Computed values

RbMgHfF7 (space group Cmcm)
functional: hybrid DFT (HSE06)
calculated band gap: 9.1 eV

potassium tetraiodopalladate(II) (space group P4/mmm)
functional: r2SCAN+rVV10
bulk modulus: 12 GPa
shear modulus: 7 GPa
Young's modulus: 17 GPa

Li2SnF6 (space group Immm)
functional: DFT (PBE)
volume: 17 Å³/atom

ilmenite-type calcium metastannate
functional: r2SCAN+rVV10
density: 5.18 g/cm³
energy above competing phases: 24 meV/atom
cohesive energy: 5.40 eV/atom
measured: CaSnO3 (perovskite type, Pnma): density = 5.572 g/cm³ (X-ray cell volume)

Ni2SiAs (space group P21/m)
functional: DFT (PBE)
bulk modulus: 136 GPa

LaCo2 (space group P6/mmm)
functional: DFT (r2SCAN)
energy of formation: 0.0 eV/atom

Cr2Cu2Sr3O5S2 (space group I4/mmm)
functional: DFT (r2SCAN)
largest atomic moment: 2.20 μB
magnetisation: 0.00 T
lead of parallel spins over the best other order: -94 meV per magnetic atom

CrMnNiO4 (space group Imma)
functional: r2SCAN+U
volume: 11 Å³/atom

CoLi2S2 (space group I-4m2)
functional: r2SCAN+rVV10
net moment: 0.3 μB/atom

LuLiO2 (space group I41/amd)
functional: DD-RSH-CAM with spin-orbit coupling
calculated excess of the least direct gap over the band gap by DD-RSH-CAM: 0.00 eV

dititanium trioxide (space group Immm)
functional: DFT (PBEsol)
volume: 10 Å³/atom
measured: Ti2O3 (R-3c): volume = 10.53 Å³/atom (diffraction)

HgPt2I6 (space group P-1)
functional: r2SCAN+rVV10
energy of formation: -0.2 eV/atom

PdNiRb2F6 (space group R3m)
functional: r2SCAN+U
density: 4.75 g/cm³
energy above competing phases: 19 meV/atom

GdCs5S4 (space group P-421c)
functional: DFT (PBE)
net moment: 0.7 μB/atom

manganese(III) sulphate (space group P212121)
functional: r2SCAN+U
remark: the magnetic order is undecided
net moment: 0.0 μB/atom

MgCaTe2 (space group P4/nmm)
functional: r2SCAN with spin-orbit coupling
spin splitting at the valence edge in r2SCAN: 0.000 meV
Rashba coefficient of the valence edge in r2SCAN: 0.00 eV Å
spin splitting at the conduction edge in r2SCAN: 0.000 meV
Rashba coefficient of the conduction edge in r2SCAN: 0.00 eV Å
valley splitting of the valence edge in r2SCAN: 0.000 meV

CrNaAs (space group P4/nmm)
functional: DFT (PBE)
energy of formation: -0.3 eV/atom

cesium hexachloroselenate(IV) (space group Fm-3m)
functional: hybrid DFT (HSE06)
calculated least direct gap: 3.50 eV

AlLiRb2F6 (space group R-3m)
functional: DFT (r2SCAN)
density: 3.93 g/cm³
energy above competing phases: -23 meV/atom
cohesive energy: 4.66 eV/atom

GaZnNd2 (space group Fm-3m)
functional: a learned potential, harmonic, on a structure that the potential relaxed and DFT didn't
lowest optical phonon at Γ (negative if imaginary) by a learned potential: 118 cm⁻¹
highest phonon at Γ without the LO shift by a learned potential: 135 cm⁻¹
lowest phonon among the waves that double the cell (negative if imaginary) by a learned potential: 35 cm⁻¹
most imaginary phonon (negative, or 0 if there is none) by a learned potential: 0 cm⁻¹
top of the phonon spectrum by a learned potential: 169 cm⁻¹
mean phonon frequency by a learned potential: 103 cm⁻¹

dichromium tritelluride (space group Ia-3)
functional: DFT (r2SCAN)
largest atomic moment: 3.27 μB
magnetisation: 0.53 T
size of the spin polarisation at Fermi level: 100 %
lead of parallel spins over the best other order: 63 meV per magnetic atom
measured: Cr2Te3 (P-31c): ordered moment = 2.1 μB (for Cr, neutron diffraction); CrTe1.5 (alloy, P-31c): saturation moment per atom = 0.72 μB (5 K, magnetisation isotherm)

C4H2S4 (space group P1)
functional: hybrid DFT (HSE06)
calculated band gap: 0.9 eV

SnCdTl2Te4 (space group I-42m)
functional: DFT (r2SCAN)
density: 7.02 g/cm³
energy above competing phases: -7 meV/atom

Bi4SnTe7 (space group P-3m1)
functional: r2SCAN+rVV10
calculated band gap: 0.7 eV

MnNb2O6 (space group P-31m)
functional: r2SCAN+U
volume: 12 Å³/atom
measured: MnNb2O6 (Pbcn): volume = 11.73 Å³/atom (diffraction)

Pt3Na2S4 (space group R-3m)
functional: hybrid DFT (HSE06)
net moment: 0.0 μB/atom

scheelite-type sodium metaperiodate (space group I41/a)
functional: hybrid DFT (HSE06)
calculated band gap: 3.9 eV

BiBa2O3I (space group P1)
functional: r2SCANh
calculated band gap: 4.2 eV

EuSb2O4Cl (space group P4/mmm)
functional: r2SCAN+rVV10
largest atomic moment: 5.98 μB
magnetisation: 0.00 T
lead of parallel spins over the best other order: -3 meV per magnetic atom

SnTlS2 (space group P-3m1)
functional: PBEsol with the coupling to phonons
Sommerfeld coefficient γ: 7.75 mJ/(mol K²)

K5RbS3 (space group Imm2)
functional: DFT (r2SCAN)
volume: 35 Å³/atom

Ru2CaO6 (space group Pmn21)
functional: DFT (r2SCAN)
largest atomic moment: 1.24 μB
magnetisation: 0.00 T
lead of parallel spins over the best other order: -151 meV per magnetic atom